With MACE-MPA-0 (machine-learned potential), we obtain for BaSr4Te5 [C2/m] a volume of 39.1 Å³ per atom. Calculations on MgS2SeSn2 [#71] (with the lattice vectors of MgPb2S2Se) with r²SCAN0 yield a calculated band gap of 1.34 eV. Calculations on BaFNiP [#129] (-1.6% (001) biaxial strain) with HISS yield a density of states within about 0.2 eV of the Fermi level of 0.273 states/eV per atom. With r2SCAN meta-GGA, we obtain for Mo3Nb4Ta2W3 [#139] a density of 13.01 g/cm³, a mean distance to the nearest neighbour of 2.789 Å, a lattice constant a of 4.553 Å, a lattice constant c of 19.36 Å, a mean distance from Mo to its 8 nearest neighbours of 2.790 Å and a mean distance from W to its 8 nearest neighbours of 2.790 Å. With r²SCAN+D3(BJ), we obtain for Hf2Nb7 [#12] a density of states within about 0.4 eV of the Fermi level of 1.291 states/eV per atom. With HSE06 hybrid DFT, we obtain for AgBa2 [#140] (with the lattice vectors of Ca2Ag) a calculated band gap of 0.00 eV. With r2SCAN meta-GGA, we obtain for BCuS2 [#122] (+0.75% (100) biaxial strain) an energy relative to the unstrained cell of 0.926 meV/atom and a mean in-plane stress, positive in tension of 1.399 GPa. With r2SCAN meta-GGA, we obtain for BiFe2LaO6 [#155] a formation energy of -2.04 eV per atom. Calculations on CuGeP2 [#122] with PET-OMAD-S (machine-learned potential) yield a shear modulus (Hill average) of 19.91 GPa, a Young's modulus (Hill average) of 55.66 GPa, an elastic constant C11 of 104.0 GPa, an elastic constant C12 of 90.01 GPa, an elastic constant C13 of 79.72 GPa and an elastic constant C33 of 110.9 GPa. Calculations on PbSe5Sr4 [#87] with DFT (PBEsol) yield a formation energy of -1.77 eV per atom. With BEEF-vdW, we obtain for CsI4K2Rb [#10] a volume of 52.7 Å³ per atom. Calculations on Ge5Si3Sn2 [#160] with HSE06 hybrid DFT yield an electron effective mass of 0.15 electron masses. With PET-OMat-S (machine-learned potential), we obtain for NiSi2Zr2 [#127] a formation energy of -0.82 eV per atom. Calculations on Mo2PtCu [Pmm2] with EAM (force field) yield a lowest optical phonon at the zone centre (negative if imaginary) of 55.14 cm⁻¹. Calculations on CdNi2Ga [P4/mmm] with WC yield a volume of 13.2 Å³ per atom. Calculations on LuRu [#221] with DFT (PBEsol) yield a formation energy of -0.36 eV per atom. With optB88-vdW, we obtain for Ni5Ta [#216] (uniaxial [111] strain of +2.4%) a calculated band gap of 0.00 eV. Calculations on GaNbPt [#216] (uniaxial [001] strain of +2%, laterally clamped) with DFT-LDA yield a calculated smallest direct gap of 0.353 eV. Calculations on ZrSi2C3 [Imm2] (-3% uniaxial strain along [010]) with vdW-DF yield a volume of 12.6 Å³ per atom. With HSE06 hybrid DFT, we obtain for Al2Fe7 [#164] (remark: doubtful) a volume of 12.7 Å³ per atom. With GW (G0W0@HSE06), we obtain for CaTe [P63/mmc] (at 1.5 GPa, started as NiAs type) a calculated band gap of 3.28 eV. Measurements on CaTe (Fm-3m) at ambient pressure find an optical gap of 4.1 eV. With DFT-LDA, we obtain for HfIn3N4 [#221] a volume of 12.3 Å³ per atom. With SCAN+rVV10, we obtain for CSi2W2Y [#123] a formation energy of -0.35 eV per atom. With MN15-L, we obtain for Ca4SeTe3 [#65] (uniaxial [010] strain of -3%) a calculated smallest direct gap of 1.792 eV.